Formula & Space group & Case & Functional & Remark & Result & measured \\
\hline
ZnO & F-43m & +4.5% biaxial strain in the (111) plane, other dimensions held & PBEsol & - & theoretical E$_{g}$^dir 0.384 eV & unstrained ZnO (zinc blende, F-43m): band gap 3.27 eV \\
LiAsCl$_{6}$ & R$\bar{3}$ & - & PBEsol & doubtful & ε(0) 14.6 & - \\
LiScS2 & R-3m & +0.75% uniaxial strain along [1-100] & PBE0 & - & theoretical E$_{g}$^dir 4.332 eV & - \\
BN & F-43m & -3% uniaxial strain along [110], other dimensions held & GW (G0W0@PBE) & - & theoretical bandgap energy 5.85 eV & unstrained BN (cubic, F-43m): band gap 6.5 eV (300 K) \\
cubic antiperovskite Ca$_{3}$NBi & - & cell parameters taken from Ca$_{3}$NSb & HSE03 & - & theoretical E$_{g}$^dir 0.812 eV & - \\
half-Heusler TiNiSb & - & - & MS2 & - & theoretical bandgap energy 0.00 eV & - \\
YScAlN$_{3}$ & P3m1 & - & PBEsol & - & incompressibility 203 GPa & - \\
CuPt & P4/mmm & - & PBEsol & - & average volume per atom 13.3 Å³/atom & - \\
BaPd$_{2}$As$_{2}$ & Fmmm & - & PBEsol & - & density of states within about 0.4 eV of the Fermi energy 0.481 states/eV per atom; maximum zone-centre vibrational frequency of the computational cell 182.4 cm-1 & - \\
Li2O & Fm-3m & - & HSE06@PBE & - & theoretical bandgap energy 6.67 eV & band gap 8.0 eV \\
In (indium) & I4/mmm & - & LDA & - & density of states within about 0.2 eV of the Fermi energy 0.436 states/eV per atom; average Fermi velocity 15.51 10⁵ m/s; direction-averaged Drude plasma frequency 11.02 eV; Drude ħω_p (ab-plane component) 11.21 eV; Drude ħω_p (c-axis component) 10.63 eV; ρ$_{0λ}$ averaged over transport directions 6.747 10⁻¹⁶ Ω m² & plasma energy 10.9 eV (unrestricted Drude plus two-Lorentz fit) \\
CdAs$_{2}$O$_{6}$ (cadmium metaarsenate) & P$\bar{3}$1m & under 6 GPa pressure & PBEsol & - & length of lattice vector a 4.862 Å; c lattice constant 4.763 Å; density ρ 6.101 g/cm^3; mean nearest-neighbor separation 1.894 Å; minimum distance from Cd to its nearest neighbors 2.267 Å; longest Cd bond length in the first coordination shell 2.267 Å & CdAs2O6 (P-31m) at ambient pressure: a = 4.827, c = 4.866 Å (293 K, diffraction) \\